compound; space group; method; result; lab value
TiNiGa; No. 189; PBE; cell volume per atom 14.0 Å^3/atom; volume 14.08 Å³/atom (diffraction)
LiHgPO4; No. 113; HSE06; computed band gap 3.66 eV; -
γ-manganese dioxide; No. 12; r²SCANh; "E_g (r2SCANh) 1.91 eV; E_g,dir − E_g (r2SCANh) 0.26 eV"; MnO2 (β, P42/mnm): band gap 0.26 eV
SrSO4 (strontium sulfate); No. 216; r2SCAN; ΔH_f -2.17 eV atom⁻¹; SrSO4 (celestite, Pnma): formation enthalpy -345.3 kcal/mol (298 K)
K2SiS3 (potassium metathiosilicate); No. 12; r²SCAN+rVV10; "theoretical density 2.11 g/cm³; decomposition energy (negative if stable) -40 meV atom⁻¹; atomisation energy per atom 3.96 eV atom⁻¹"; -
Sc4Ir7As6; No. 229; r2SCAN; cell volume per atom 16.1 Å^3/atom; -
Pd3Br2Cl4; P-1; r²SCAN+rVV10; magnetic moment 0.00 μB/atom; -
SmN (samarium mononitride); No. 225; r2SCAN; ΔH_f -1.73 eV atom⁻¹; formation enthalpy -330 kJ/mol, or -1.71 eV/atom (rock salt)
Ba3MgRe2O9; No. 164; r2SCAN; "max. atomic moment 0.69 μB; μ_0M_s 0.00 T; energy change from FM to the most stable non-FM ordering -67 meV per magnetic atom"; -
HfCoNi2Be2; No. 65; r2SCAN; ΔH_f -0.39 eV atom⁻¹; -
Tl3NbSe4; No. 217; PBE; cell volume per atom 32.5 Å^3/atom; -
Ba3CuCoVO8; Cm; r²SCAN+U; ΔH_f -2.35 eV atom⁻¹; -